AlFeSi2 [Cmcm, No. 63], ε = +4.5% along [001], all other strain components zero by r²SCAN → average DOS within approximately ±0.2 eV of the Fermi level 0.351 states/eV per atom, E_strained − E_unstrained 22.45 meV per atom, uniaxial stress (tension positive) 12.11 GPa
Sr3AsClBr2 [P4/mmm, No. 123], under biaxial strain of -0.5% in the (001) plane by HSE06 → atomic volume 34 Å³ per atom
Bi2S2Se [R3m, No. 160] by B1WC → calculated band gap 1.0 eV
Lu2NO [Imma] by PBEsol → atomic volume 13 Å³ per atom
ZnCoRhTi [F-43m, No. 216] by HSE06 → atomic volume 13 Å³ per atom
HgLiRbTe2 [I-4m2, No. 119], lattice parameters set to CsLiHgTe2 values by LDA → compression modulus 19 GPa
La2LuYO6 [P-3m1, No. 164] by SG4 → elastic Debye temperature θD 291.9 K
MoWS4 [Cmm2, No. 35] by optB88-vdW → formation energy per atom -1.1 eV atom⁻¹
tetragonal cesium perrhenate [I41/amd, No. 141], at a pressure of 8 GPa by PBEsol → lattice parameter a 5.397 angstrom, c-axis length 13.98 angstrom, crystal density 6.251 g/cm^3, shortest Cs–neighbor distance in the first coordination shell 2.822 angstrom, maximum distance from Cs to its first-shell neighbors 2.822 angstrom, relative volume change -19.84 % [measured: CsReO4 (orthorhombic H0_4, Pnma) at ambient pressure: density 4.99 g/cm³]
SnGe8Si3 [P3m1, No. 156] by LDA (remark: doubtful: it includes the strain energy of another functional's geometry) → formation energy per atom 0.1 eV atom⁻¹
Ni6Co2FeMn [P21/m, No. 11] by PBEsol → average DOS within approximately ±0.4 eV of the Fermi level 1.082 states/eV per atom, spin polarization near the Fermi level -39.05 %, largest local magnetic moment (spin contribution) 3.009 μ_B
CaSrTe4 [P4/nbm, No. 125] by LAK (remark: doubtful: it includes the strain energy of another functional's geometry) → formation energy per atom -1.2 eV atom⁻¹
Rb2CsI3Br6 [C2/m, No. 12] by CAM-B3LYP → calculated band gap 5.8 eV
Sc4IrCu3 [P4/mmm] by PBEsol → compression modulus 113 GPa
Ba2HfOS3 [Immm] by HSE06 → calculated Eg^dir 2.626 eV
Ga8P4As3Sb [P3m1, No. 156], ε_[11-20] = +1%, uniaxial by GFN1-xTB (tight binding) → atomic volume 24 Å³ per atom
α-krypton difluoride [I4/mmm, No. 139] by r2SCAN+D3(BJ) → formation energy per atom -0.1 eV atom⁻¹ [measured: KrF2 (solid): formation enthalpy 15.5 kJ/mol (298 K)]
SnSiS2Se2, 2D sheet by PBEsol → E_vac − E_VBM 6.1 eV
cubic perovskite rubidium calcium hydride, under biaxial strain of +2.4% in the (001) plane by r²SCAN (remark: doubtful) → electron effective mass 0.52 m0
InNi2Y [P63/mmc, No. 194] by MACE-MPA-0 (machine-learned potential) → lowest q = 0 optical phonon frequency ν_opt (minus sign if imaginary) 68.09 1/cm
Pd11Zr9 [I4/m, No. 87], at a pressure of 4 GPa by r²SCAN → lattice parameter a 10.30 angstrom, c-axis length 6.764 angstrom, crystal density 9.209 g/cm^3, average nearest-neighbor distance 2.751 angstrom [measured: Pd11Zr9 (I4/m) at ambient pressure: a = 10.31, c = 6.94 Å]
Nb2MnPd9 [P4/mmm] by PET-OMat-S (machine-learned potential) → compression modulus 170 GPa
anti-CdI2-type tantalum hemicarbide by PBEsol → average DOS within approximately ±0.2 eV of the Fermi level 0.243 states/eV per atom, Hill-averaged shear modulus GH 150.1 GPa, Young's modulus (Voigt–Reuss–Hill average) 380.3 GPa, elastic stiffness coefficient c11 493.8 GPa, elastic stiffness coefficient c12 168.0 GPa, elastic stiffness coefficient c13 149.6 GPa
NiNb2 [I4/mcm, No. 140] by r²SCAN → atomic volume 16 Å³ per atom
normal spinel magnesium aluminate, ε_[111] = +0.75%, uniaxial by DSH → calculated band gap 8.9 eV
V2Ni2Si3Ge [P4mm, No. 99] by WC → calculated band gap 0.0 eV
MnNiO2F2 [Cmmm, No. 65] by r2SCAN+rVV10 (remark: not the ground state) → formation energy per atom -2.0 eV atom⁻¹
RuHfI6 [P-31m, No. 162] by TASK → calculated band gap 1.6 eV
tantalum disulfide [Pa-3, No. 205] by r2SCAN+rVV10 (remark: doubtful: it includes the strain energy of another functional's geometry) → formation energy per atom -0.8 eV atom⁻¹ [measured: TaS2 (P63/mmc): formation enthalpy -354 kJ/mol (powder, Kubaschewski's thermochemical tables)]
Al2Ti [Cmcm, No. 63] by HSEsol → calculated band gap 0.0 eV
Ta2RuC [P63/mmc], at 15 GPa by HSEsol → atomic volume 13 Å³ per atom
Nb3WSi2C6 [P3m1] by r²SCAN → lattice parameter a 3.235 angstrom, c-axis length 16.82 angstrom, crystal density 6.432 g/cm^3, average nearest-neighbor distance 1.986 angstrom